GGA-PBEsol gives FeVSb2O8F2 (P-1) (on the lattice of FeVP2O8F2) a maximum local spin moment of 2.526 μ_B. vdW-DF2 gives Sc3Zr3MnSb2 (P-62m) (remark: doubtful: the result may owe much to the strain of another method's geometry) a maximum local spin moment of 0.027 μ_B. In experiments on Ba2MnWO6 (Fm-3m), the ordered moment is 4.5 μB (for Mn, give or take 0.1, at 2 K, by neutron diffraction, on a powder). HSE06 hybrid DFT predicts that double perovskite Ba2MnWO6 (Fm-3m) (remark: not the ground state) has a maximum local spin moment of 4.529 μ_B. r²SCAN+D3(BJ) predicts that orthorhombic CuGeO3 (+1.5% shear strain between [001] and [100]) has a maximum local spin moment of 0.689 μ_B, an energy difference ΔE with respect to the unstrained lattice of 0.159 meV atom⁻¹ and a shear stress τ of 0.396 GPa. HSE06 hybrid DFT predicts that 1T-Li2NiO2 (spins up-up-down) has a maximum local spin moment of 1.699 μ_B and an energy relative to the FM-initialized state of 12.30 meV per Ni atom. PBEsol+SOC gives PrSCl (P4/nmm) a maximum local spin moment of 1.881 μ_B and a maximum absolute m_orb over all atomic sites of 1.525 μ_B. HSE06 hybrid DFT predicts that Mn3N (P6322) (+1.6% biaxial strain in the (10-10) plane) has a maximum local spin moment of 3.490 μ_B. r2SCAN meta-GGA predicts that hexagonal Gd2O3 (P-3m1) (+1.5% biaxial strain in the (10-10) plane, other dimensions held) has a maximum local spin moment of 6.753 μ_B, an energy difference ΔE with respect to the unstrained lattice of 5.387 meV atom⁻¹ and an average in-plane stress (tensile positive) of 4.399 GPa. r²SCAN+rVV10 gives CrGeO3 (Pmma) (spins alternating (100) planes) a maximum local spin moment of 3.203 μ_B and an E − E(FM start) of -20.18 meV per Cr atom. LDA+U gives AgMnO2 (P-1) a maximum local spin moment of 3.651 μ_B. r²SCAN+rVV10 gives MnNb2O6 (P4_2/mnm) a maximum local spin moment of 4.219 μ_B. TASK predicts that C6H6Cl6FeO9Ru2 (P-1) has a maximum local spin moment of 3.722 μ_B.